DFT results

Ca2In3As3 in P4mm, No. 99 was studied in PET-OMat-S (machine-learned potential), where its shear modulus (Hill average) equals 13.05 GPa, its Young's modulus (Hill average) equals 34.44 GPa, its elastic constant C11 equals 55.85 GPa, its elastic constant C12 equals 26.80 GPa, its elastic constant C13 equals 21.53 GPa and its elastic constant C33 equals 40.31 GPa. Within DFT-HSE06, CsCuCl3 in C222_1, No. 20 (+0.5% biaxial strain in the (001) plane) is found to have a calculated smallest direct gap of 0.814 eV. Experiment gives CsCuCl3 (hexagonal, P6122) an optical gap of 2.2 eV (film, 298 K, direct, UV-Vis Tauc plot). Within DFT-PBEsol, rock-salt TiN in Fm-3m (at 6 GPa) is found to have a lattice constant a of 4.184 Å, a density of 5.612 g/cm³, a mean distance to the nearest neighbour of 2.092 Å, a shortest distance from N to its first shell of neighbours of 2.092 Å, a longest distance from N to its first shell of neighbours of 2.092 Å and a change in volume of -1.895 %. Measurements on TiN (Fm-3m) at ambient pressure find a = 4.23 Å. Measurements on TiN (face-centred cubic, Fm-3m) at ambient pressure find a density of 5.4 g/cm³ (298 K). Within PET-OMat-S (machine-learned potential), Sc3SnN in Pm-3m is found to have a bulk modulus of 103 GPa. Within DFT-PBE, InAg3Li4S4 in P-43m, No. 215 is found to have a calculated smallest direct gap of 1.127 eV. 2H-GaSb (-3% biaxial strain in the (10-10) plane) was studied in PET-OMAD-S (machine-learned potential) (remark: without LO-TO splitting), where its highest zone-center phonon frequency equals 226 cm-1. In experiments on GaSb (F-43m), the highest zone-centre phonon is 226 cm⁻¹ (by Raman scattering, on a bulk sample). Within DFT-PBE, ordered Ta0.5Nb0.5N in Pmm2, No. 25 (Pmm2 order with 33% unlike pairs) is found to have a volume of 11 Å³/atom. Within DFT-PBE, ordered Ga0.25In0.75N in Pm, No. 6 is found to have a volume of 15 Å³/atom. Within DFT-PBE, rock-salt ZrP is found to have an elastic constant C44 of 50.51 GPa, a Poisson's ratio (Hill average) of 0.258, a longitudinal speed of sound in a polycrystal of 6.715 km/s, a transverse speed of sound in a polycrystal of 3.833 km/s and an elastic Debye temperature of 479.6 K. BaSrZr2O6 in I-42m, No. 121 was studied in DFT-PBEsol, where its mean electron effective mass equals 0.71 m_e. Within DFT-PBEsol, Zr5C2N3 in R-3m, No. 166 (-3% biaxial strain in the (0001) plane) is found to have a density of states within about 0.2 eV of the Fermi level of 0.246 states/eV per atom, an energy relative to the unstrained cell of 37.36 meV/atom and a mean in-plane stress, positive in tension of -16.77 GPa. ZrNi2 in Fd-3m was studied in DFT-PBEsol, where its density of states within about 0.2 eV of the Fermi level equals 1.010 states/eV per atom. Within DFT-PBE, LuFe4C4 in P42/n is found to have a lattice constant a of 6.910 Å and a lattice constant c of 3.583 Å. Within DFT-r2SCAN, CaPbSn2O6 in P4/mmm, No. 123 is found to have an elastic constant C33 of 320.0 GPa, an elastic constant C44 of 81.53 GPa, a Poisson's ratio (Hill average) of 0.269, a longitudinal speed of sound in a polycrystal of 6.371 km/s, a transverse speed of sound in a polycrystal of 3.579 km/s and an elastic Debye temperature of 501.2 K. BaTiO2S in P4/mmm, No. 123 was studied in DFT-r2SCAN, where its mean electron effective mass equals 0.43 m_e. Within DFT (LDA), 33R-SiC in R3m is found to have a volume of 10 Å³/atom. Experimentally, SiC (P3m1) has a volume of 10.34 Å³/atom (diffraction).